[PBE] zircon-type yttrium orthovanadate (remark: the highest polar mode's): zone-center TO phonon frequency = 790 cm⁻¹
[HSE06, corrected for spin-orbit coupling] rubidium tetrachloroaurate in C2/c: calculated lowest direct bandgap = 3.37 eV
[MACE-MPA-0 (a learned potential that was trained on PBE), at its own relaxed structure and not DFT's] NbAu2 in P6/mmm: V/N = 17.5 A^3/atom; vs observed: volume 16.69 Å³/atom (diffraction)
[r²SCAN0] Li2MoO3(TeO3) in P2_1/c: V/N = 12.0 A^3/atom; vs observed: volume 12.17 Å³/atom (293 K, diffraction)